With DD-PBE0, we obtain for trigonal Hg2Mg2S3Se [#156] a calculated direct band gap of 1.293 eV.

With M06-SX, we obtain for Cd2Zn3Se2Te3 [R3m] a calculated direct band gap of 1.167 eV.

Calculations on orthorhombic arsenic(III) sulfide [#62] with HSE12 yield a calculated direct band gap of 2.160 eV. Measurements on As2S3 (phase not stated) find a smallest direct gap of 2.9 eV (single crystal, 10 K, strong direct-transition edge, optical absorption).

With DFT (PBEsol), we obtain for rhombohedral CuSiBiS [#160] (remark: doubtful: the gap is so narrow that the bands may be crossed or inverted) a calculated direct band gap of 0.467 eV.

With DFT (r2SCAN), we obtain for tetragonal ZnBeTe2 [#115] (+1.5% uniaxial strain along [001]) a calculated direct band gap of 2.514 eV.

Calculations on Li2TiF6 [P-31m] (on the lattice of Li2HfF6) with DFT (r2SCAN) yield a calculated direct band gap of 5.222 eV.

With evGW@r2SCAN, we obtain for orthorhombic TlLiSSe [#24] a calculated direct band gap of 2.322 eV.

With hybrid DFT (HSE06), we obtain for Mg3Cd2ZnTe6 [P3m1] a calculated direct band gap of 1.950 eV.

Calculations on tetragonal PTO (+2% biaxial strain in the (100) plane) with HISS yield a calculated direct band gap of 4.364 eV.

With TPSSh, we obtain for monoclinic Al2InP2As [#8] (on the lattice of InAl2P2Sb) a calculated direct band gap of 2.033 eV.

Calculations on tetragonal LiNaTe [#129] with hybrid DFT (HSE06) yield a calculated direct band gap of 3.136 eV.

Calculations on cubic SnRu2Zr [#225] (+1% biaxial strain in the (001) plane, other dimensions held) with HISS (remark: doubtful) yield a calculated direct band gap of 0.824 eV.

Calculations on trigonal SnYRbBr6 [#149] with r2SCAN+SOC yield a calculated direct band gap of 3.570 eV.

Calculations on rhombohedral AuNaH2 [#166] with hybrid DFT (HSE06) yield a calculated direct band gap of 2.989 eV.

Calculations on rhombohedral PbB2SnO6 [#148] with DD-r2SCANH yield a calculated direct band gap of 6.856 eV.

Calculations on TiAuIn [F-43m] with DFT (r2SCAN) yield a calculated direct band gap of 0.953 eV.

With hybrid DFT (HSE06), we obtain for SrNbNO2 [I4cm] (-0.5% uniaxial strain along [110]) a calculated direct band gap of 2.985 eV, a strain energy per atom of 0.246 meV/atom and a σ (uniaxial, tension positive) of -1.228 GPa. When unstrained SrNbNO2 (perovskite, I4/mcm) is measured, the band gap is 1.8 eV (powder, UV-vis diffuse reflectance spectroscopy).

Calculations on SrPb2O2I2 [C2/m] (+3% biaxial strain in the (001) plane) with hybrid DFT (HSE06) yield a calculated direct band gap of 3.415 eV.

Calculations on rhombohedral strontium metasilicate [#148] with DFT (PBEsol) yield a calculated direct band gap of 5.416 eV.

Calculations on GaNbF6 [Fm-3m] with GW (G₀W₀@HSE06) yield a calculated direct band gap of 8.017 eV.

Calculations on rhombohedral BiAgLi2I6 [#146] with LDA (VWN) yield a calculated direct band gap of 2.439 eV.

Calculations on In4P3As [P3m1] (+1.6% uniaxial strain along [0001]) with hybrid DFT (HSE06) yield a calculated direct band gap of 0.908 eV, a strain energy per atom of 2.421 meV/atom and a σ (uniaxial, tension positive) of 1.840 GPa.

Calculations on ZnAl4As4S [R3m] with hybrid DFT (HSE06) yield a calculated direct band gap of 2.316 eV.

With hybrid DFT (HSE06), we obtain for monoclinic Sn2In3AlS2 [#5] a calculated direct band gap of 0.606 eV.

With r2SCAN0, we obtain for rhombohedral LAO [#167] (+0.75% shear strain between [1-100] and [11-20]) (remark: doubtful: the cell may not be fully relaxed) a calculated direct band gap of 6.386 eV. When unstrained LaAlO3 (R-3c) is measured, the band gap is 5.6 eV (single crystal, optical measurement).

Calculations on cubic IrPS [#198] with hybrid DFT (HSE06) yield a calculated direct band gap of 3.460 eV.

With DD-r2SCANH, we obtain for beta-vanadium(V) oxide [#11] a calculated direct band gap of 3.479 eV. Measurements on V2O5 (Pmmn) find a smallest direct gap of 2.3 eV (powder, diffuse reflectance).

With DD-r2SCANH+SOC, we obtain for tetragonal AlGaCaTe4 [#125] a calculated direct band gap of 1.611 eV.

With GFN1-xTB (tight binding), we obtain for orthorhombic PbSi5C6 [#25] a calculated direct band gap of 1.959 eV.

With HSE06+D3(BJ), we obtain for HfSSe [P3m1] a calculated direct band gap of 1.769 eV.

With DD-RSH-CAM, we obtain for rhombohedral TeSeO6 [#148] a calculated direct band gap of 3.617 eV.

With hybrid DFT (HSE06), we obtain for orthorhombic silver aluminum oxide [#33] (-3.6% biaxial strain in the (001) plane, other dimensions held) a calculated direct band gap of 2.711 eV.